First-principles data

We ran MACE-MPA-0 (machine-learned potential) on Ba$_3$Ag$_2$ [R$\bar{3}$, no. 148] (-2% strain applied along the [11$\bar{2}$0] axis) and found that its mean atomic volume is 41.2 Å^3/atom.

When SrCu$_4$As$_2$ [R$\bar{3}$m, no. 166] is calculated with DFT-PBEsol, the mean atomic volume is 16.5 Å^3/atom. Experimentally, it has a volume of 17.08 Å³/atom (diffraction).

When Pb$_4$HfO$_6$ [R$\bar{3}$c, no. 167] is calculated with DFT-PBE, the mean atomic volume is 17.0 Å^3/atom.

When ScAlN2 [Pna21] (-0.75% biaxial strain in the (100) plane) is calculated with SevenNet-0 (machine-learned potential) (remark: doubtful: it relaxed to a cell whose proportions differ from the given one's by over 8%), the mean atomic volume is 12.3 Å^3/atom.

We ran PBE+D3(BJ) on ordered MoS$_{1.25}$Te$_{0.75}$ [Pm, no. 6] and found that its mean atomic volume is 19.8 Å^3/atom.

We ran DFT-PBEsol on CoCuAl$_4$O$_8$ [F$\bar{4}$3m, no. 216] and found that its mean atomic volume is 9.4 Å^3/atom.

We ran MACE-MPA-0 (machine-learned potential) on ordered Ga$_{0.5}$Al$_{0.5}$Sb [Ima2, no. 46] and found that its mean atomic volume is 29.9 Å^3/atom.

We ran DFT-PBE on PtNiGeSi [Pm] and found that its mean atomic volume is 14.6 Å^3/atom.

When TiTa2Si6 [C222] (-1% uniaxial strain along [010]) is calculated with DFT-r2SCAN, the mean atomic volume is 14.2 Å^3/atom.

We ran PET-MAD-S 1.6 (machine-learned potential) on Sr$_2$TiTaO$_6$ [P4/mmm, no. 123] (under biaxial strain of +0.75% in the (001) plane) and found that its mean atomic volume is 12.7 Å^3/atom.

When Ti2CO2 [I-4m2] (+1.2% biaxial strain in the (110) plane) is calculated with PET-OMat-S+D3(BJ) (machine-learned potential), the mean atomic volume is 12.3 Å^3/atom.

We ran CHGNet 0.3.0 (machine-learned potential) on vacancy-ordered double perovskite cesium chloroplatinate (under biaxial strain of -1.5% in the (001) plane) and found that its mean atomic volume is 31.3 Å^3/atom. When unstrained Cs2PtCl6 (Fm-3m) is measured, the volume is 29.35 Å³/atom (diffraction).